According to r2SCAN, LaNi3CuZn [P-6m2] has a ΔH$_f$ of -0.3 eV/atom. At the r²SCAN+rVV10 level, rhombohedral Cs$_3$I$_9$Mo$_2$ [R3m, rhombohedral] shows a magnetic moment per atom of 0.4 μB/atom. According to r²SCAN+rVV10, rhombohedral Fe$_5$Nb$_2$O$_{12}$ [R3, rhombohedral] has a cohesive energy per atom of 5.88 eV/atom. At the PBE level, Ir7Sn6 [P-62m] shows a volume per atom of 20 A^3/atom. At the r²SCAN+rVV10 level, Mn2OF3 [C2/m] shows a magnetic moment per atom of 0.0 μB/atom. According to r2SCAN, orthorhombic IrSbY [Pnma, orthorhombic] has a volume per atom of 21 A^3/atom. According to r²SCAN+rVV10, orthorhombic BrCaFeO$_2$ [Cmcm, orthorhombic] has a ΔH$_f$ of -2.2 eV/atom. According to r2SCAN, cubic SnZr$_7$ [Pm$\bar{3}$, cubic] (no spin) has a volume per atom of 23 A^3/atom. According to r²SCAN+U, trigonal FeO$_4$Os [P312, trigonal] has a volume per atom of 10 A^3/atom. At the r2SCAN level, cubic Ga$_3$GdOs [Pm$\bar{3}$m, cubic] shows a magnetic moment per atom of 0.5 μB/atom. At the r2SCAN level, rhombohedral Ca$_3$Cs$_2$Ge$_8$ [R$\bar{3}$, rhombohedral] shows a magnetic moment per atom of 0.0 μB/atom. At the r²SCAN+U level, trigonal BaCr$_2$La$_2$O$_9$Ti [P$\bar{3}$m1, trigonal] shows a magnetic moment per atom of 0.0 μB/atom. At the r²SCAN+U level, orthorhombic AgHgO$_4$V [Fdd2, orthorhombic] shows a ΔH$_f$ of -1.4 eV/atom. At the r²SCAN+rVV10 level, cubic CsI$_3$Mn [Pm$\bar{3}$m, cubic] shows a largest local moment of 4.48 μB, a saturation magnetisation μ_0M_s of 0.00 T and an energy gain of the FM state over the most stable alternative spin configuration of -55 meV per magnetic atom. Experimentally, CsI3Mn (phase not stated) has an ordered moment of 3.7 μB (for Mn, at 0 K, neutron diffraction). At the r2SCAN level, tetragonal InIr$_2$Th$_2$ [P4/mbm, tetragonal] shows a ΔH$_f$ of -0.9 eV/atom. At the r2SCAN level, monoclinic Ag$_7$Cl$_{11}$Hg$_2$ [C2/m, monoclinic] shows a volume per atom of 24 A^3/atom. At the PBE level, AgMnF4 [R-3] shows a ρ of 4.28 g/cc, an energy relative to competing phases of 37 meV/atom and a cohesive energy per atom of 3.78 eV/atom. At the r2SCAN level, orthorhombic BCCr$_3$ [Cmcm, orthorhombic] (no spin) shows a volume per atom of 9 A^3/atom. At the r2SCAN level, trigonal Ni$_9$Pd$_3$Ti$_4$ [P$\bar{3}$m1, trigonal] shows a volume per atom of 12 A^3/atom. According to r²SCAN+U, trigonal MnO$_6$SnU [P312, trigonal] has a volume per atom of 13 A^3/atom. At the HSE06 level, rhombohedral B$_9$Ga$_4$N$_9$S$_4$ [R$\bar{3}$m, rhombohedral] shows a theoretical minimum vertical gap between the valence and conduction bands of 2.49 eV. According to r2SCAN, orthorhombic Fe$_2$GeSe$_4$ [Pmn2$_1$, orthorhombic] has a ΔH$_f$ of -0.3 eV/atom. At the r²SCAN+rVV10 level, monoclinic AgAuS [C2/m, monoclinic] shows a shear modulus of 11 GPa and a modulus of elasticity in tension of 30 GPa. At the r²SCAN+rVV10 level, rhombohedral Be$_6$F$_{17}$K$_3$Li$_2$ [R$\bar{3}$, rhombohedral] shows a ΔH$_f$ of -3.4 eV/atom. At the HSE06 level, Hg2P2Se5S [Cc] shows a theoretical band gap of 2.0 eV. According to r²SCAN+rVV10, KHSO4 [P212121] has a ρ of 2.47 g/cc and a cohesive energy per atom of 4.23 eV/atom. When KHSO4 (orthorhombic, Pbca) is measured, the density is 2322 kg/m³ (298 K). At the r2SCAN level, tetragonal AcSbTe [P4/nmm, tetragonal] shows a ΔH$_f$ of -1.5 eV/atom. According to r²SCAN+U, orthorhombic Co$_3$Cr$_2$Li$_3$O$_8$ [F222, orthorhombic] has a ρ of 4.99 g/cc and an energy relative to competing phases of 48 meV/atom. At the r2SCAN level, Na3NbO4 [P2/c] shows a ρ of 3.90 g/cc, an energy relative to competing phases of 8 meV/atom and a cohesive energy per atom of 5.06 eV/atom. Experiment gives Na3NbO4 (cubic) a density of 3.83 g/cm³. According to HSE06, trigonal BaCl$_6$Hf [P$\bar{3}$1c, trigonal] has a theoretical band gap of 5.6 eV. At the r2SCAN level, Na3BiO4 [P2/c] shows an incompressibility of 69 GPa. According to DD-r²SCANH with spin-orbit coupling, B1 AgBr has a theoretical band gap of 2.6 eV. In experiments on it, the band gap is 2.5 eV (powder, UV-vis diffuse reflectance).